Calculations on ScGe2SbSe5 [Cm] with MS2 (remark: doubtful: it includes the strain energy of another functional's geometry) yield a formation enthalpy of -0.62 eV/atom.
With r2SCAN meta-GGA, we obtain for hexagonal Re3Ru5 [P-6m2] an electrical resistivity at 300 K of 11.2 μΩ·cm.
Calculations on Rb3TaSe2Po2 [Fmm2] with r2SCAN meta-GGA yield a unit-cell edge length a of 11.53 Å, a cell length b of 12.95 Å, a unit-cell edge length c of 9.001 Å, a density ρ of 5.010 g/cm³, a ⟨d_NN⟩ of 2.873 Å and a mean shortest distance from Se to any other atom of 2.377 Å.
Calculations on rhombohedral BaNiSn2 [R-3m] with HSE06 hybrid DFT (remark: without LO-TO splitting) yield a highest phonon wavenumber at q = 0 (without LO–TO splitting) of 180 cm-1.
Calculations on monoclinic W2Ti2Si3Ge [Pm] with PET-OMAD-S (machine-learned potential) yield a softest optical mode frequency at q = 0 (negative if unstable) of 75.45 cm-1.
With HSE06 hybrid DFT, we obtain for MgBeSn2P2As2 [P1] a maximum first-shell Be–neighbour separation r_max of 2.307 Å.
With r2SCAN meta-GGA, we obtain for rhombohedral CuPtF6 [R-3] a softest optical mode frequency at q = 0 (negative if unstable) of -1117 cm-1.
Calculations on hexagonal Ba5CaSr2Ta4O18 [P-6] with r2SCAN meta-GGA yield an electron effective mass of 1.31 m₀.
With GGA-PBEsol, we obtain for trigonal CaLaPt2Zn2 [P-3m1] a volume per atom of 20.7 A^3/atom.
With GGA-PBEsol, we obtain for GaIn4As3Sb2 [R3m] a volume per atom of 29.5 A^3/atom.
With r2SCAN+SOC, we obtain for orthorhombic BaAs2InS4 [I222] a near-Fermi-level density of states (DOS, window half-width ≈ 0.2 eV) of 0.207 states/eV per atom.
Calculations on wurtzite cadmium oxide (ε_[1-100] = +1%, uniaxial) with GGA-PBEsol yield a volume per atom of 16.1 A^3/atom. Experimentally, unstrained CdO (Fm-3m) has a volume of 12.94 Å³/atom (diffraction).